* trigonal WMo₃Se₄Te₄ (P3m1, trigonal), Br(Te) (site 1 of 4), 1 in 16: rev-vdW-DF2 lattice parameter a 3.409 Å, unit-cell edge length c 27.09 Å, mean distance between the dopant and its 3 nearest neighbours 2.617 Å, ΔV_atom/V_atom -0.590 %
* tetragonal zirconium vanadium telluride ZrVTe₈ (P422, tetragonal): DFT (PBEsol) lattice parameter a 6.415 Å, unit-cell edge length c 6.881 Å, mass density 6.820 g/cm³, average nearest-neighbor distance ⟨d_NN⟩ 2.823 Å, average nearest-neighbor distance around Te (CN = 3) 2.880 Å
* rhombohedral AgGaSbCl (R3m, rhombohedral): DFT (PBE) lattice parameter a 4.356 Å, unit-cell edge length c 21.49 Å, mass density 4.723 g/cm³, average nearest-neighbor distance ⟨d_NN⟩ 2.547 Å, shortest interatomic distance 2.437 Å
* tetragonal TaTiCN (P4/mmm, tetragonal), Sb(Ti), 1 in 8: DFT (PBE) lattice parameter a 3.120 Å, unit-cell edge length c 4.415 Å, mean distance between the dopant and its 6 nearest neighbours 2.236 Å, ΔV_atom/V_atom 2.660 %
* CuRh2Se4 (I41/amd): DFT (r2SCAN) lattice parameter a 7.286 Å, unit-cell edge length c 10.30 Å
* monoclinic lanthanum yttrium tantalum oxide LaYTa₂O₈ (P2, monoclinic), W(Ta) (site 1 of 2), 1 in 4: DFT (PBEsol) lattice parameter a 5.189 Å, b-axis length 5.539 Å, unit-cell edge length c 5.388 Å, mean distance between the dopant and its 6 nearest neighbours 2.009 Å, ΔV_atom/V_atom -0.250 %
* tetragonal strontium titanium tantalum oxide Sr₂TiTaO₆ (P4/mmm, tetragonal): DFT (PBEsol) lattice parameter a 3.967 Å, unit-cell edge length c 7.937 Å, mass density 6.647 g/cm³, average nearest-neighbor distance ⟨d_NN⟩ 2.126 Å, average nearest-neighbor distance around Ta (CN = 6) 1.984 Å
* orthorhombic cobalt copper indium antimonide CoCuInSb (Pmn2₁, orthorhombic): DFT (PBE) lattice parameter a 3.988 Å, b-axis length 5.101 Å, unit-cell edge length c 7.127 Å
* YPtCd (I4mm): DFT (PBEsol) lattice parameter a 3.653 Å, unit-cell edge length c 9.177 Å, mass density 10.75 g/cm³, average nearest-neighbor distance ⟨d_NN⟩ 2.906 Å, shortest interatomic distance 2.896 Å
* tetragonal thorium germanate (I4₁/amd, tetragonal): DFT (r2SCAN) lattice parameter a 7.259 Å, unit-cell edge length c 6.555 Å, mass density 7.090 g/cm³, average nearest-neighbor distance ⟨d_NN⟩ 1.857 Å, shortest interatomic distance 1.757 Å [lab value: a = 7.23, c = 6.539 Å (zircon type, X-ray diffraction), density 7.08 g/cm³ (zircon (β), directly measured density)]
* monoclinic BGSe (Pc, monoclinic), Sb(Se) (site 7 of 7), 1 in 14: DFT (PBEsol) lattice parameter a 7.722 Å, b-axis length 6.406 Å, unit-cell edge length c 15.05 Å, mean distance between the dopant and its 3 nearest neighbours 2.615 Å, ΔV_atom/V_atom 1.755 %
* rhombohedral Ge₂Si₃ (R3m, rhombohedral): DFT (PBE) lattice parameter a 3.939 Å, unit-cell edge length c 48.23 Å
* orthorhombic iron diarsenide (Pnnm, orthorhombic): DFT (PBE) lattice parameter a 5.308 Å, b-axis length 5.992 Å, unit-cell edge length c 2.886 Å, mass density 7.443 g/cm³, average nearest-neighbor distance ⟨d_NN⟩ 2.361 Å, shortest interatomic distance 2.361 Å [lab value: a = 5.301, b = 5.986, c = 2.882 Å (diffraction, on the paper's own axes), density 7.477 g/cm³ (orthorhombic, 300 K)]
* trigonal Cd₄S₃Se (P3m1, trigonal), Al(Cd) (site 4 of 4), 1 in 16: DFT (PBEsol) lattice parameter a 4.152 Å, unit-cell edge length c 13.58 Å, mean distance between the dopant and its 4 nearest neighbours 2.322 Å, ΔV_atom/V_atom -0.320 %
* SnSi7C8 (Cm): DFT (PBE) lattice parameter a 21.43 Å, b-axis length 3.159 Å, unit-cell edge length c 5.479 Å, β (conventional cell) 104.8 degrees
* Bi2O2Se (I4/mmm): DFT (PBEsol) lattice parameter a 3.873 Å, unit-cell edge length c 12.15 Å, mass density 9.639 g/cm³, average nearest-neighbor distance ⟨d_NN⟩ 2.503 Å, average nearest-neighbor distance around Se (CN = 20) 3.520 Å [lab value: a = 3.88, c = 12.16 Å (tetragonal layered)]
* RhCuAl4 (I422), Zn substituting for Al, 1 in 16: DFT (PBE) lattice parameter a 6.030 Å, unit-cell edge length c 5.080 Å, mean distance between the dopant and its 15 nearest neighbours 2.979 Å, ΔV_atom/V_atom 0.012 %
* trigonal Mg₂SSe (P3m1, trigonal): DFT (PBE) lattice parameter a 4.138 Å, unit-cell edge length c 13.44 Å
* trigonal SnGe₉Si₂ (P3m1, trigonal): DFT (PBEsol) lattice parameter a 4.023 Å, unit-cell edge length c 19.92 Å
* orthorhombic chromium tetraboride (Immm, orthorhombic): DFT (PBEsol) lattice parameter a 2.829 Å, b-axis length 4.710 Å, unit-cell edge length c 5.464 Å, mass density 4.344 g/cm³, average nearest-neighbor distance ⟨d_NN⟩ 1.796 Å, shortest interatomic distance 1.723 Å [lab value: a = 2.866, b = 4.744, c = 5.477 Å (diffraction, on the paper's own axes); CrB4 (Pnnm): density 4.25 g/cm³ (theoretical density)]
* InAl3N4 (P3m1), C substituting for N (site 3 of 8), 4.17% C: DFT (PBEsol) lattice parameter a 3.203 Å, unit-cell edge length c 21.04 Å, mean distance between the dopant and its 4 nearest neighbours 2.050 Å, ΔV_atom/V_atom 0.330 %
* monoclinic hafnium cobalt nickel silicide HfCoNiSi₂ (C2/m, monoclinic): DFT (r2SCAN) lattice parameter a 10.33 Å, b-axis length 3.700 Å, unit-cell edge length c 7.399 Å
* GeTiO3, Sb substituting for Ge in a sheet, 1 in 6: DFT (PBEsol) lattice parameter a 4.994 Å, vertical distance between the top and bottom atoms 4.178 Å, mean distance between the dopant and its 3 nearest neighbours 1.978 Å, relative change in area per atom 0.229 %
* monoclinic tantalum niobium oxide Ta₃NbO₁₀ (Pm, monoclinic), N(O) (site 8 of 10), 5% N: DFT (PBE) lattice parameter a 3.920 Å, b-axis length 3.860 Å, unit-cell edge length c 13.19 Å, mean distance between the dopant and its 2 nearest neighbours 1.950 Å, ΔV_atom/V_atom 0.397 %